Calculated properties

Calculations on Sr2Ag5Ga5 (space group Pmmm) with PBEsol yield a logarithmic average phonon frequency ω_log of 9.4 meV, a clean-limit London penetration depth of 45 nm, a coherence length ξ of the defect-free superconductor of 376 nm, a relative width of the superconducting gap distribution on the Fermi surface of 73 % and an electron–phonon coupling constant times mean square phonon energy of 77 meV². Calculations on Mg3Zr5 (space group Amm2) with r2SCAN (remark: the magnetic order is undecided) yield a largest atomic magnetic moment of 0.23 Bohr magnetons, a saturation magnetization of 0.05 T, a magnitude of the spin polarization at the Fermi level of 3 % and an energy of the lowest non-ferromagnetic order relative to the ferromagnetic state of 0.0 meV per magnetic atom. With r2SCAN, we obtain for Sc6S5 (space group C2/m) a mean interband contribution to Im ε between 800 and 2500 nm of 45.4, a spectrally averaged (700–1350 nm) volume-normalised absorption of a small nanosphere in water of 4.6 μm² per μm³ and a spectrally averaged (400–700 nm) volume-normalised absorption of a small nanosphere in water of 44.8 μm² per μm³. With r2SCAN, we obtain for alpha-quartz silica (space group P3221) a lattice thermal conductivity κ_a at 300 K from r2SCAN BTE calculations of 4.76 W/m·K, a κ_lat,b (300 K, BTE, r2SCAN) of 4.76 W/m·K, a κ_ph ∥ c (300 K, BTE, r2SCAN) of 8.40 W/m·K, a phonon MFP at 50% of cumulative κ_L at 300 K from the Boltzmann transport equation with r2SCAN of 6.9 nm, a κ_L (avg., isotopically pure, 300 K, r2SCAN-BTE) of 6.00 W/m·K and a four-phonon contribution to the total scattering rate of heat-carrying phonons at 300 K (BTE, r2SCAN) of 29.0 %. As measured, it has a thermal conductivity of 0.0621 W/(cm K) (α-quartz, single crystal, in the basal plane, 300 K) and a thermal conductivity of 10.4 W/(m K) (low quartz, single crystal, along c, 298 K). With HSE06, we obtain for ZrGe2O6 (space group P42/mnm) a calculated lowest direct bandgap of 4.45 eV and a calculated E_g^SOC of 4.45 eV. With r2SCAN, we obtain for Bi3ScMo2O12 (space group C2/c) a B_0 of 67 GPa. With r²SCAN+rVV10, we obtain for Ga4SbAs3 (space group P-43m) a net spin moment of 0.00 μB per atom. Calculations on DyAs (space group Fm-3m) with r2SCAN yield a volume of 24.4 Å^3/atom. As measured, DyAs (Fm-3m) has a volume of 24.14 Å³/atom (diffraction). With PBEsol, we obtain for the (101) face of CoAl6 (space group Cmcm) (no spin) a vacuum work function of 4.25 eV. Calculations on Ti3MoGa2 (space group P-3m1) with PBEsol yield a B_0 of 155 GPa. With HSE06, we obtain for CaZn2F6 (space group P-31m) a calculated energy gap of 7.29 eV. Calculations on Sc4Mg3Zn (space group P4/mmm) with PBEsol yield a B_0 of 57 GPa. With phonons alone in r²SCAN, at 300 K, we obtain for ZrTiAs (space group I4/mmm) a r2SCAN electron mean free path at 300 K, including any spin-orbit correction of 9.4 nm and a ρ_ph(300 K) of 20.25 uOhm cm. With r²SCAN+U with independent particles and r²SCAN+U's gap, we obtain for double perovskite Ca2MnWO6 a variation of the optical absorption onset with polarisation of 0.18 eV, an electronic contribution to the relative permittivity at the independent-particle level of 5.02 and an α(589 nm) of 0.00 per μm. With Boltzmann equation in r²SCAN, we obtain for LiMgAlMo3O12 (space group P-1) a relative coherence contribution to the lattice thermal conductivity at 300 K (BTE, r2SCAN) of 33.89 %, a κ_L anisotropy (max/min) at 300 K from the r²SCAN phonon BTE of 1.25, a r2SCAN phonon thermal conductivity κ_ph in the direction of poorest heat conduction at 300 K of 1.51 W/m·K, a mean ratio of phonon line width to phonon frequency at 300 K (DFT-BTE, r2SCAN) of 4.00 % and a BTE-calculated mean phonon thermal conductivity κ_ph at 300 K using the r²SCAN functional of 1.67 W/m·K. With Boltzmann equation in the hybrid HSE06, we obtain for Mg2CdSe3 (space group Cc) an anisotropy factor κ_lat(max)/κ_lat(min) at T = 300 K from the BTE with the HSE06 hybrid functional of 1.19, a lattice thermal conductivity along the least conductive direction at 300 K (BTE, HSE06) of 5.68 W/m·K, a mean ratio of phonon linewidth to phonon frequency at 300 K from the Boltzmann equation with HSE06 force constants of 0.90 % and a HSE06 lattice thermal conductivity κ_lat at 300 K, averaged over x, y and z of 6.15 W/m·K.